| compound | symmetry | case | theory | remark | result | experiment |
|---|---|---|---|---|---|---|
| HfZr3C2N2 | Cm, No. 8 | -3% isotropic strain within the (001) plane | LDA | doubtful: the k-mesh, or the interpolation on it, may be too coarse | DOS within ~0.2 eV of E_F 0.248 states/eV per atom | - |
| Cs3Cl2Br | Immm, No. 71 | - | PET-MAD-S 1.6 (machine-learned potential) | - | min. optical phonon freq. at Γ (imag. as negative) 37.47 cm-1 | - |
| HfZrP2Br2 | - | two-dimensional crystal | PBE | doubtful | VBM depth below vacuum 6.62 eV | - |
| C | Fd-3m | +2% biaxial strain in the (110) plane | AIREBO (force field) | - | min. optical phonon freq. at Γ (imag. as negative) 1501 cm-1 | - |
| Fe3PtNi3 | R3m, No. 160 | -2.4% isotropic strain within the (0001) plane | PBE | - | relative change in the (0001) interplanar spacing 1.652 % | - |
| L10 PtFe | P4/mmm | at 3 GPa | PET-OMat-S (machine-learned potential) | - | average volume per atom 14.1 Å^3/atom | PtFe (P4/mmm) at ambient pressure: volume 13.80 Å³/atom (diffraction) |
| YSc3Al4N8 | R-3m, No. 166 | - | LDA | - | calculated band-gap energy 0.62 eV | - |
| PbSi4C2Ge3 | R3m | - | rev-vdW-DF2 | - | formation enthalpy 0.33 eV atom⁻¹ | - |
| In2GaAlN4 | P3m1, No. 156 | pressurized to 12 GPa | PBE | - | average volume per atom 12.6 Å^3/atom | - |
| ordered Al0.5Ga1.5O3 | R-3, No. 148 | - | r2SCAN | - | mass density 5.864 g/cc; mean nearest-neighbor separation 1.903 Å; lattice parameter along the a axis 4.936 Å; cell length c 26.75 Å; average distance from the Ga site to its 6 nearest neighbors 2.000 Å | - |
| Cs2SrV4O12 | P4/mmm, No. 123 | under uniaxial strain of +1.5% in the [001] direction | AM05 | - | electron effective mass 2.29 mₑ | - |
| HfZrO4 | C2 | - | PBE | doubtful: it includes the strain energy of another functional's geometry | E − E(P-4m2 ordering) -0.999 meV per atom | - |
| Zr2N2ClBr | Pmm2, No. 25 | - | PBE+D3(BJ) | doubtful; without LO-TO splitting | maximum zone-center phonon frequency (no LO-TO splitting) 645 cm-1 | - |
| Te-I | - | - | PBE+D3(BJ) | - | average volume per atom 32.0 Å^3/atom | volume 33.77 Å³/atom (diffraction) |
| LaErPAs | R3m, No. 160 | - | r2SCAN | - | Fermi-surface average of v_F 0.846 10⁵ m/s; max. atomic spin moment m_s 2.796 μB | - |
| ordered In0.5Al0.5N | P3m1, No. 156 | under uniaxial strain of +3% in the [0001] direction | PBE | - | calculated min. direct gap 0.610 eV | In0.5Al0.5N (alloy, wurtzite, P63mc): optical gap 2.56 eV (film, sputtered on sapphire, degenerate n-type 10^20-10^21 cm-3, Burstein-Moss shifted) |
| TaNbN2 | C2 | - | revTPSS | doubtful | electron effective mass 0.48 mₑ | - |
| AlB5N3P3 | Amm2 | - | PBE+D3(BJ) | - | min. optical phonon freq. at Γ (imag. as negative) -250.2 cm-1 | - |
| cubic CsPbBr3 | - | - | r2SCAN | - | average volume per atom 42.0 Å^3/atom | volume 40.45 Å³/atom (diffraction) |
| HfOS | P213, No. 198 | - | PBEsol | - | incompressibility 154 GPa | - |
| β-pyrochlore CsOs2O6 | - | - | PBEsol | - | DOS within ~0.4 eV of E_F 0.615 states/eV per atom | - |
| InF | Fm-3m, No. 225 | - | r2SCAN | - | harmonic mean of the directional hole effective masses 0.235 mₑ | - |
| Pb2ZrTiO6 | Pmm2, No. 25 | +1% isotropic strain within the (100) plane | HSE06 | - | calculated min. direct gap 3.600 eV | - |
| 2H-CuScO2 | P63/mmc, No. 194 | - | PBEsol | - | static k value 13.5 | - |